formula & symmetry & system & theory & remark & result & measured \\
\hline
Al$_{3}$CoNiRu & P4mm & - & DFT (r2SCAN) & - & cell parameter a 2.930 angstrom; c-axis length 8.503 angstrom; density 6.816 g/cm³; ⟨d$_{NN}$⟩ 2.497 angstrom; average bond length from Co to its 14 closest atoms 2.664 angstrom & - \\
Mo6IrCu & Pm-3 & - & DFT-PBEsol & - & cell parameter a 4.903 angstrom; density 11.72 g/cm³; ⟨d$_{NN}$⟩ 2.510 angstrom & - \\
Br$_{2}$ClInSr & P2$_{1}$/m & - & DFT (r2SCAN) & - & cell parameter a 7.723 angstrom; lattice parameter b 4.713 angstrom; c-axis length 9.489 angstrom; density 3.826 g/cm³; ⟨d$_{NN}$⟩ 3.047 angstrom; conventional unit cell angle β 92.06 deg & - \\
A15 Nb$_{3}$Sn & - & uniaxial [111] strain of +1% & DFT (r2SCAN) & - & cell parameter a 5.308 angstrom; density 8.828 g/cm³; ⟨d$_{NN}$⟩ 2.732 angstrom; minimum first-shell distance around Nb 2.654 angstrom; maximum first-shell Nb–neighbour separation r$_{max}$ 3.285 angstrom; average strain perpendicular to the loading direction -0.398 % & unstrained Nb3Sn (Cr3Si type, Pm-3n): density 8.95 g/cm³; unstrained Nb3Sn (cubic, Pm-3n): a = 5.3 Å (300 K, X-ray diffraction) \\
ordered W$_{0.25}$Mo$_{0.75}$ & C2/m & - & DFT (r2SCAN) & - & cell parameter a 5.460 angstrom; lattice parameter b 8.930 angstrom; c-axis length 3.155 angstrom; density 12.47 g/cm³; ⟨d$_{NN}$⟩ 2.730 angstrom; average bond length from W to its 8 closest atoms 2.733 angstrom & - \\
FeB-type SiTi & - & under biaxial strain of +0.8% in the (100) plane & DFT (r2SCAN) & - & cell parameter a 6.462 angstrom; lattice parameter b 3.664 angstrom; c-axis length 5.027 angstrom; density 4.239 g/cm³; ⟨d$_{NN}$⟩ 2.491 angstrom; minimum first-shell distance around Si 2.403 angstrom & SiTi (Pnma): a = 6.55, b = 3.64, c = 4.99 Å (published cell of synthetic SiTi, on the paper's own axes); unstrained SiTi (yeite, FeB type, Pnma): density 4.24 g/cm³ (single crystal, calculated from EBSD cell and empirical formula) \\
Ga$_{2}$In$_{2}$S$_{3}$Se & Cm & - & r2SCAN+rVV10 & - & cell parameter a 16.27 angstrom; lattice parameter b 3.756 angstrom; c-axis length 6.528 angstrom; density 4.569 g/cm³; ⟨d$_{NN}$⟩ 2.388 angstrom; conventional unit cell angle β 97.58 deg & - \\
zincblende MgSe & - & under biaxial strain of +2.4% in the (111) plane & DFT (r2SCAN) & - & cell parameter a 6.007 angstrom; density 3.168 g/cm³; ⟨d$_{NN}$⟩ 2.581 angstrom; minimum first-shell distance around Se 2.581 angstrom; maximum first-shell Se–neighbour separation r$_{max}$ 2.609 angstrom; lattice strain perpendicular to the (111) planes -1.808 % & unstrained MgSe (phase not stated): density 4.21 g/cm³ \\
Al$_{2}$As$_{3}$B & P3m1 & pressure: 4.5 GPa & DFT (r2SCAN) & - & cell parameter a 3.746 angstrom; c-axis length 9.365 angstrom; density 4.225 g/cm³; ⟨d$_{NN}$⟩ 2.238 angstrom; minimum first-shell distance around Al 2.354 angstrom; maximum first-shell Al–neighbour separation r$_{max}$ 2.422 angstrom & - \\
Lu$_{3}$Ni$_{2}$Rh & P4/mmm & - & DFT (r2SCAN) & - & cell parameter a 3.276 angstrom; c-axis length 9.991 angstrom; density 11.54 g/cm³; ⟨d$_{NN}$⟩ 2.846 angstrom; average bond length from Rh to its 8 closest atoms 2.879 angstrom & - \\
AgBiCl$_{2}$S & Cmcm & - & DFT (r2SCAN) & - & cell parameter a 4.020 angstrom; lattice parameter b 13.84 angstrom; c-axis length 8.730 angstrom; density 5.742 g/cm³; ⟨d$_{NN}$⟩ 2.643 angstrom & a = 3.971, b = 13.712, c = 8.824 Å (orthorhombic Cmcm, X-ray diffraction, on the paper's own axes) \\
CLaN$_{2}$O$_{2}$Y & P3m1 & pressure: 20 GPa & hybrid DFT (HSE06) & - & cell parameter a 3.677 angstrom; c-axis length 7.982 angstrom; density 5.326 g/cm³; ⟨d$_{NN}$⟩ 1.778 angstrom; minimum first-shell distance around N 1.208 angstrom; maximum first-shell N–neighbour separation r$_{max}$ 1.210 angstrom & - \\
HfMg$_{2}$N$_{4}$Ti & P2/m & uniaxial [001] strain of +1% & hybrid DFT (HSE06) & - & cell parameter a 5.347 angstrom; lattice parameter b 3.084 angstrom; c-axis length 5.396 angstrom; density 6.566 g/cm³; ⟨d$_{NN}$⟩ 2.147 angstrom; minimum first-shell distance around Mg 2.211 angstrom & - \\
Cu$_{2}$STe$_{2}$ & C2/m & under biaxial strain of +1.5% in the (001) plane & DFT (r2SCAN) & - & cell parameter a 16.98 angstrom; lattice parameter b 4.012 angstrom; c-axis length 6.718 angstrom; density 6.026 g/cm³; ⟨d$_{NN}$⟩ 2.400 angstrom; minimum first-shell distance around S 2.279 angstrom & - \\
YPdAs & Pnma & - & DFT (r2SCAN) & - & cell parameter a 7.068 angstrom; lattice parameter b 4.123 angstrom; c-axis length 7.920 angstrom; density 7.777 g/cm³; ⟨d$_{NN}$⟩ 2.717 angstrom & - \\
Au$_{2}$Cu$_{3}$Sn & C2/m & under biaxial strain of -2% in the (010) plane & DFT (r2SCAN) & - & cell parameter a 8.725 angstrom; c-axis length 6.300 angstrom; density 12.52 g/cm³; ⟨d$_{NN}$⟩ 2.632 angstrom; minimum first-shell distance around Au 2.625 angstrom; maximum first-shell Au–neighbour separation r$_{max}$ 3.137 angstrom & - \\
V4Co4SiGe3 & P-43m & at 4 GPa & hybrid DFT (HSE06) & - & cell parameter a 5.383 angstrom; density 7.297 g/cm³; ⟨d$_{NN}$⟩ 2.322 angstrom; minimum first-shell distance around Ge 2.341 angstrom; maximum first-shell Ge–neighbour separation r$_{max}$ 2.341 angstrom; dilatation ΔV/V -1.831 % & - \\
Ca$_{2}$N$_{2}$Sr & P$\bar{3}$m1 & - & DFT (r2SCAN) & - & cell parameter a 3.973 angstrom; c-axis length 6.748 angstrom; density 3.524 g/cm³; ⟨d$_{NN}$⟩ 2.481 angstrom & - \\
Cs$_{2}$F$_{5}$Ni & P4/mmm & uniaxial [001] strain of -2.4% & hybrid DFT (HSE06) & - & cell parameter a 6.503 angstrom; c-axis length 4.027 angstrom; density 4.090 g/cm³; ⟨d$_{NN}$⟩ 2.157 angstrom; minimum first-shell distance around Cs 3.095 angstrom; maximum first-shell Cs–neighbour separation r$_{max}$ 3.252 angstrom & - \\
O$_{5}$SiV$_{2}$ & I4$_{1}$/amd & uniaxial [001] strain of -3% & DFT (r2SCAN) & - & cell parameter a 5.403 angstrom; c-axis length 12.05 angstrom; density 3.965 g/cm³; ⟨d$_{NN}$⟩ 1.766 angstrom; minimum first-shell distance around O 1.621 angstrom; maximum first-shell O–neighbour separation r$_{max}$ 2.023 angstrom & - \\
BiAlF6 & R-3 & at 16 GPa & hybrid DFT (HSE06) & - & cell parameter a 4.755 angstrom; c-axis length 13.52 angstrom; density 6.583 g/cm³; ⟨d$_{NN}$⟩ 1.824 angstrom; minimum first-shell distance around Bi 2.237 angstrom; maximum first-shell Bi–neighbour separation r$_{max}$ 2.237 angstrom & - \\
ordered Cd$_{0.8}$Hg$_{0.2}$Te & R3m & - & DFT (r2SCAN) & - & cell parameter a 4.642 angstrom; c-axis length 56.77 angstrom; density 6.059 g/cm³; ⟨d$_{NN}$⟩ 2.840 angstrom & - \\
CGaZr$_{2}$ & R$\bar{3}$m & - & DFT (r2SCAN) & - & cell parameter a 3.331 angstrom; c-axis length 21.05 angstrom; density 6.505 g/cm³; ⟨d$_{NN}$⟩ 2.467 angstrom & - \\
Y2Se3 & C2/m & - & DFT (r2SCAN) & - & cell parameter a 7.103 angstrom; lattice parameter b 12.29 angstrom; c-axis length 7.036 angstrom; density 4.759 g/cm³; ⟨d$_{NN}$⟩ 2.845 angstrom; conventional unit cell angle β 109.5 deg & Y2Se3 (Fddd): density 5.13 g/cm³ \\
OZr$_{2}$ & P4$_{2}$/mnm & - & DFT (r2SCAN) & - & cell parameter a 5.405 angstrom; c-axis length 3.293 angstrom; density 6.852 g/cm³; ⟨d$_{NN}$⟩ 2.209 angstrom & - \\
BaPt$_{2}$Zn$_{2}$ & I4/mmm & pressure: 3 GPa & DFT (r2SCAN) & - & cell parameter a 4.307 angstrom; c-axis length 10.92 angstrom; density 10.79 g/cm³; ⟨d$_{NN}$⟩ 2.714 angstrom & - \\
ordered ZnS$_{0.5}$Se$_{0.5}$ & I$\bar{4}$2d & - & hybrid DFT (HSE06) & - & cell parameter a 5.563 angstrom; c-axis length 11.11 angstrom; density 4.669 g/cm³; ⟨d$_{NN}$⟩ 2.383 angstrom; minimum first-shell distance around Zn 2.358 angstrom; maximum first-shell Zn–neighbour separation r$_{max}$ 2.461 angstrom & - \\
zincblende SZn & F$\bar{4}$3m & - & DFT (r2SCAN) & - & cell parameter a 5.387 angstrom; density 4.139 g/cm³; ⟨d$_{NN}$⟩ 2.333 angstrom; average bond length from S to its 4 closest atoms 2.333 angstrom & a = 5.409 Å (cubic), density 4.09 g/cm³ (β, 300 K) \\
AgCuRb$_{2}$Se$_{4}$Zn$_{2}$ & C2/m & uniaxial [100] strain of -2.4% & DFT (r2SCAN) & - & cell parameter a 13.62 angstrom; lattice parameter b 6.089 angstrom; c-axis length 6.425 angstrom; density 4.918 g/cm³; ⟨d$_{NN}$⟩ 2.628 angstrom; minimum first-shell distance around Rb 3.530 angstrom & - \\
CaO$_{6}$RuSr$_{2}$ & I4/m & - & DFT (r2SCAN) & - & cell parameter a 5.679 angstrom; c-axis length 8.399 angstrom; density 5.056 g/cm³; ⟨d$_{NN}$⟩ 2.079 angstrom & - \\
Hg$_{3}$K$_{6}$O & C2/m & pressure: 1 GPa & DFT (r2SCAN) & doubtful: two programs disagree under PBEsol & cell parameter a 13.10 angstrom & - \\
Ge$_{2}$Hf$_{6}$Ni & P$\bar{6}$2m & uniaxial [0001] strain of +1% & DFT (r2SCAN) & - & cell parameter a 7.450 angstrom; c-axis length 3.554 angstrom; density 12.39 g/cm³; ⟨d$_{NN}$⟩ 2.734 angstrom; minimum first-shell distance around Hf 2.571 angstrom; maximum first-shell Hf–neighbour separation r$_{max}$ 3.554 angstrom & - \\